At the PET-OMAD-S (machine-learned potential) level, I$_4$Li$_3$Rb (No. 221) shows a mean atomic volume of 34 Å³/atom.
In the lab, BeO (P42/mnm) shows a volume of 6.97 Å³/atom (diffraction). At the PBEsol+D3(BJ) level, beryllium oxide (BeO) (No. 136) shows a mean atomic volume of 7 Å³/atom.
At the DFT-PBE level, CdSe$_3$Zn$_2$ (No. 119) shows a mean atomic volume of 26 Å³/atom.
When unstrained B6O (R-3m) is measured, the volume is 7.37 Å³/atom (diffraction). According to LAK, boron suboxide (B$_6$O) (No. 166) (-1% biaxial strain in the (0001) plane) has a mean atomic volume of 7 Å³/atom.
According to DFT-PBE, AlInP$_2$ (No. 115) has a mean atomic volume of 23 Å³/atom.
At the PW91 level, B20 PtAl (P213) (at 3 GPa) shows a mean atomic volume of 15 Å³/atom.
Measurements on AlCu2Ti (Fm-3m) find a volume of 13.66 Å³/atom (diffraction). According to MACE-MPA-0 (machine-learned potential), AlCu$_2$Ti (No. 99) has a mean atomic volume of 14 Å³/atom.
According to DFT-PBEsol, Cu3Bi2 (P-3m1) has a mean atomic volume of 20 Å³/atom.
At the SevenNet-l3i5 (machine-learned potential) level, Al$_3$NiPtRh (No. 99) shows a mean atomic volume of 14 Å³/atom.
According to SCAN, CsI$_2$Rb (No. 123) has a mean atomic volume of 54 Å³/atom.
Experiment gives unstrained ZrB2 (P6/mmm) a volume of 10.18 Å³/atom (diffraction). At the DFT-PBEsol level, AlB2-type zirconium diboride (No. 191) (+0.8% uniaxial strain along [11-20]) shows a mean atomic volume of 10 Å³/atom.
According to DFT-PBE, GeSi$_3$ (No. 115) (+2.4% biaxial strain in the (110) plane) has a mean atomic volume of 22 Å³/atom.
In the lab, HfO2 (P21/c) shows a volume of 11.53 Å³/atom (diffraction). At the PET-OMAD-S (machine-learned potential) level, anatase HfO2 (I41/amd) shows a mean atomic volume of 14 Å³/atom.
According to DFT-r2SCAN, AlAs$_2$B (No. 115) (+2% biaxial strain in the (001) plane) has a mean atomic volume of 19 Å³/atom.
In the lab, RbBr (Fm-3m) at ambient pressure shows a volume of 40.65 Å³/atom (diffraction). According to DFT-PBEsol, rock-salt rubidium bromide (No. 225) (at 4.5 GPa) has a mean atomic volume of 33 Å³/atom.
At the DFT-PBE level, NTaV (No. 129) shows a mean atomic volume of 12 Å³/atom.
When ZnS (P63mc) is measured, the volume is 19.81 Å³/atom (diffraction). At the DFT-PBE level, wurtzite zinc sulfide (No. 186) shows a mean atomic volume of 20 Å³/atom.
According to DFT (LDA), Cd$_2$MgTe$_3$ (No. 156) has a mean atomic volume of 32 Å³/atom.
At the PET-OMat-S+D3(BJ) (machine-learned potential) level, CuKNa$_2$O$_2$ (No. 107) (at 8 GPa) shows a mean atomic volume of 14 Å³/atom.
According to MACE-MPA-0 (machine-learned potential), BaAl4 (I4/mmm) has a mean atomic volume of 24 Å³/atom.
In experiments on LuH2 (Fm-3m), the volume is 10.62 Å³/atom (diffraction). According to PW91, cubic lutetium dihydride has a mean atomic volume of 10 Å³/atom.
According to PBE+D4, MgS$_3$Zn$_2$ (No. 119) has a mean atomic volume of 21 Å³/atom.
At the CHGNet 0.3.0+D3(BJ) (machine-learned potential) level, beryllium telluride (BeTe) (No. 216) shows a mean atomic volume of 22 Å³/atom.
According to SevenNet-l3i5 (machine-learned potential), CHfN$_3$Ti$_3$ (No. 99) has a mean atomic volume of 10 Å³/atom.